full-Heusler MnCo2Ge by revTPSS => net magnetic moment 1.25 μB per atom [measured: saturation moment per atom = 1.25 μB (polycrystal, 4.2 K, magnetisation at 70 kOe)]